First-principles data

Ir3Sn2Pb in R32 by r2SCAN => DOS near EF (about ±0.4 eV) 0.434 states/eV per atom
MgZnPbSnS4 in P2/m by r2SCAN => average volume per atom 21 Å³/atom
SrMnSn in P4/nmm by optB88-vdW (remark: not the ground state) => DOS near EF (about ±0.4 eV) 0.865 states/eV per atom, near-EF spin polarization -27.48 %, largest single-site spin moment (m_max) 3.505 μB
Mg3Hg3S4Se2 in P4mm by r2SCAN => crystal density 6.484 g/cm^3, mean nearest-neighbour distance 2.675 Å, lattice parameter a 3.828 Å, lattice constant c 16.80 Å, average nearest-neighbor distance at the 6-coordinate Hg site 2.760 Å
CaMgIn in P4/nmm by PET-OMat-S (machine-learned potential) => wavenumber of the lowest-lying optical phonon at the Brillouin zone centre (negative if imaginary) 69.17 cm⁻¹
CsK3AuCl3 in Pm-3m, +3% biaxial strain in the (111) plane, other dimensions held by r2SCAN => strain energy 6.480 meV/atom, ⟨σ∥⟩ (tension positive) 0.890 GPa
ScZr2ZnCu2Al3 in Amm2 by PET-OMAD-S (machine-learned potential) => wavenumber of the lowest-lying optical phonon at the Brillouin zone centre (negative if imaginary) 122.5 cm⁻¹
gallium(III) phosphate in I-4 by WC => theoretical band gap 4.8 eV [experiment: GaPO4 (P3121): band gap 7.1 eV]
SnB2TiSe6 in R-3 by WC => average volume per atom 23 Å³/atom
RbPbTlBr6 in P312, -0.75% (11-20) biaxial strain by r2SCAN => (11-20) out-of-plane strain 0.861 %
PbTiF6 in Fm-3m by HSEsol (remark: without LO-TO splitting) => highest Γ-point phonon frequency 652 cm⁻¹
LaCoC2 in Amm2 by PBEsol => DOS near EF (about ±0.2 eV) 0.397 states/eV per atom, average vF 2.047 10⁵ m/s
barium aluminum niobate in Fm-3m, under uniaxial strain of +2.4% in the [111] direction, other dimensions fixed by WC => theoretical band gap 2.9 eV
Mo4Ag in P-1 by HSE06 => theoretical band gap 0.0 eV
ordered Sr0.5Ca1.5Mg3Ga in R3m by r2SCAN => average volume per atom 26 Å³/atom
ordered Mg0.5Cd0.25Zn0.25O in P-4m2 by revTPSS (remark: doubtful: it includes the strain energy of another functional's geometry) => ΔHf -1.9 eV/atom
Ba2AuAs in R-3m by PET-OMAD-S (machine-learned potential) => wavenumber of the lowest-lying optical phonon at the Brillouin zone centre (negative if imaginary) 56.58 cm⁻¹, mean κ_lat (T = 300 K) 1.316 W/mK, κL perpendicular to c at 300 K 1.373 W/mK, c-axis κ_lat at 300 K 1.202 W/mK, mean κ_lat of the monoisotopic crystal at T = 300 K 1.317 W/mK
KTlTe2 in I4/mcm by PBEsol => bulk modulus 19 GPa
ordered Na2CdSTe0.5Se0.5 in Cm by LDA (remark: doubtful: it includes the strain energy of another functional's geometry) => ΔH_mix relative to Na2CdSTe (P3m1) and Na2CdSSe (P3m1) 3.229 meV/atom
RbSrH2F in P4/mmm by AFQMC => cohesive energy (E_coh) 3.097 eV/atom
ZnBe4SSe4 in I-4m2 by PBEsol => ΔHf -0.8 eV/atom
SnZnTe2 in R3m by r2SCAN+rVV10 => average volume per atom 33 Å³/atom
ordered Zr0.5Ti0.5Cl2F in I4/mmm by r2SCAN => magnetic moment 0.2 Bohr magnetons per atom
ordered Na0.5Li0.5CuS in Imm2 by HSE06 => average volume per atom 17 Å³/atom